Simulation summary

Compound  Symmetry  System  Method  Remark  Result
orthorhombic RbPbBiTeO6  Pmn2_1  -  r²SCAN  -  bulk modulus B 89 GPa
monoclinic Mg2MoN3  C2/m  interstitial H atom  r²SCAN  -  lattice volume expansion due to a single hydrogen interstitial 3.0 Å^3; Δμ_tot of the cell upon incorporation of a single H atom 0.00 Bohr magnetons
hexagonal MgO (magnesium oxide)  P6_3/mmc  -  an optimally tuned hybrid (PBE-based)  -  calculated lowest direct band gap minus fundamental band gap from the optimally tuned hybrid 0.00 eV; short-range HFX fraction αSR (tuned) 34.3 %; position variance ⟨r²⟩ − ⟨r⟩² of the tuning Wannier function 0.87 Å²
monoclinic WMn4Pb4  C2/m  -  a learned potential, on slabs that it relaxed and DFT didn't  -  weighted surface energy ⟨γ⟩ from the Wulff construction (slabs optimised with an ML potential, not with DFT) 0.55 J m-2; fractional contribution of the dominant facet family to the Wulff surface area, using MLFF-relaxed rather than DFT-relaxed slabs 36 %; flatness of the equilibrium crystal shape from slabs relaxed with a machine-learning potential rather than DFT 1.02; elongation of the equilibrium crystal shape from slabs relaxed with a machine-learned potential rather than DFT 1.89; ECS sphericity from MLFF-relaxed slabs without DFT relaxation 0.84
Na2MgHfTe4  P2/m  (111) surface  r²SCAN+rVV10  -  ionisation energy 5.05 eV
monoclinic Ti8TaW11N20  Pm  -  r²SCAN  -  atomic volume 9.9 A^3/atom
monoclinic LiSr2Mg2AlN4  P2_1/m  -  an estimate of Ce³⁺'s light (PBEsol ΔSCF and a learned potential's force constants)  -  estimated Ce³⁺ Stokes shift 0.17 eV; estimated FWHM of each of the two Ce³⁺ emission bands at 300 K 176 meV
FeCoSi2  Fm-3m  (110) surface  r²SCAN  on (110), next to Co, Fe and Si  adsorption energy ΔE_ads of H2 dissociated into neighboring fragments, calculated with r2SCAN 0.08 eV
tetragonal SrCa(O2)2 (111)  P4/mmm  -  r²SCAN  perhaps lowered by a distortion  surface formation energy 0.62 J m-2
RbY2Te3  P63/mmc  -  r²SCAN+rVV10  -  volumetric mass density 5.21 g/cc; energy above the lowest-energy combination of other phases 19 meV per atom; crystal binding energy relative to isolated atoms 4.45 eV per atom; N(EF) 0.33 per eV per atom
rhombohedral La5Cu3GaSi4BrF  R3m  -  r²SCAN+rVV10  -  atomic volume 22.3 A^3/atom
triclinic Mn3V3O8  P-1  -  r²SCAN  -  energy above the lowest-energy combination of other phases -1 meV per atom
Hf2AlN MAX phase  P6_3/mmc  neutral vacancy on the Al sublattice  r²SCAN  -  net moment change per monovacancy (ΔM_vac) 0.00 Bohr magnetons
monoclinic Cd14SnSe16  Cm  -  r²SCAN+rVV10  -  low-frequency dielectric constant 10.5
orthorhombic La2Cu9Ti8Ru4O36  Immm  -  r²SCAN  -  volumetric mass density 6.00 g/cc; energy above the lowest-energy combination of other phases 24 meV per atom; crystal binding energy relative to isolated atoms 5.67 eV per atom; N(EF) 0.16 per eV per atom
hexagonal HfCo3B2 (21-31)  P6/mmm  non-spin-polarized  r²SCAN  -  surface formation energy 3.02 J m-2